formula & space group & case & observed & method & remark & result \\
\hline
intermetallic La2Rh2Pd & P4/mbm, tetragonal & (100) surface plane, 3.7 Å film & - & r²SCAN+SOC & - & mean density of states in a window of roughly ±0.2 eV centred on EF 0.509 states/eV per atom \\
Rb3LaCl6 & C2/m & (010) surface, 16.0 Å film & - & AM05 & - & IP 6.51 eV \\
V2IrTe6 & C2/m & (110) surface, 7.7 Å film & - & DFT-LDA & - & mean density of states in a window of roughly ±0.2 eV centred on EF 0.728 states/eV per atom; spin polarization around the Fermi energy 39.65 %; largest local spin magnetic moment μ_spin 1.282 μB \\
intermetallic Pt5Cu6Zn & Immm, orthorhombic & (001) surface plane, 5.7 Å film & - & vdW-DF3-opt2 & - & mean density of states in a window of roughly ±0.2 eV centred on EF 0.580 states/eV per atom \\
TiPt2Se3Te3 & P3m1, trigonal & Te-site I (I_Te) (site 1 of 3), 1 in 12 & - & r²SCAN+D3(BJ)-ATM & doubtful: the cell isn't fully relaxed & energy of substitution 0.33 eV \\
Ti4WGe3 & I4/mcm & (101) surface, 6.8 Å film & - & r2SCAN meta-GGA & - & WF 3.87 eV \\
tungsten oxide (WO3) & P212121, orthorhombic & O-site F (F_O) (site 3 of 3), 1 in 24 & - & DFT (PBEsol) & - & a 5.367 angstrom; length of lattice vector b 5.367 angstrom; unit cell dimension c 7.706 angstrom; d_avg (doped site to nearest atom) 2.042 angstrom; volumetric strain based on volume per atom 1.672 % \\
InGa3P3Sb & Pm & neutral In-on-P antisite (next to 4 Ga), 32-atom cell, from the pure elements & - & r2SCAN meta-GGA & - & formation energy E_f 1.89 eV \\
titanium platinum carbide (Ti7PtC5) & Cm, monoclinic & close pair & - & HSE06 hybrid DFT & doubtful: it includes the strain energy of another functional's geometry & pair interaction energy E_int (negative values indicate attraction) 0.802 eV \\
intermetallic YPt2Sn & - & slab model of the (10-10) surface, about 12 Å thick & - & r2SCAN meta-GGA & - & mean density of states in a window of roughly ±0.2 eV centred on EF 0.450 states/eV per atom \\
H2InPO5 & P-1 & - & a = 5.434, c = 6.545 Å (single crystal, single-crystal X-ray diffraction, on the paper's own axes), density = 4.088 g/cm³ (triclinic, calculated from X-ray cell) & HSE06 hybrid DFT & - & a 5.505 angstrom; length of lattice vector b 5.522 angstrom; unit cell dimension c 6.606 angstrom; mass per unit volume 4.003 g/cm3; average nearest-neighbor distance 1.408 angstrom; minimum interatomic distance 0.980 angstrom \\
yttrium indium nitride (Y6In2N) & Fm-3m, cubic & In-site Ge (Ge_In), 1 in 8 & - & r2SCAN meta-GGA & - & a 9.681 angstrom; average distance from the dopant site to its 12 nearest neighbors 3.385 angstrom; volumetric strain based on volume per atom -1.051 % \\
MgBeZnTe3 & P3m1 & (11-20) surface, 10.6 Å film & - & DFT (PBEsol) & - & IP 5.39 eV \\
V2Fe3Al & P4/mmm & - & - & r2SCAN meta-GGA & without LO-TO splitting & top zone-centre optical mode 400 cm^-1 \\
titanium aluminum vanadium carbide (TiAlV2C4) & C2/m, monoclinic & (010) surface plane, 7.4 Å film & - & r²SCAN-L & - & WF 4.54 eV \\
intermetallic Au5Cu3 & P4/mmm, tetragonal & Cu-site Ag (Ag_Cu) (site 1 of 2), 8.33% Ag & - & r2SCAN meta-GGA & - & average distance from the dopant site to its 12 nearest neighbors 2.819 angstrom; volumetric strain based on volume per atom 1.219 % \\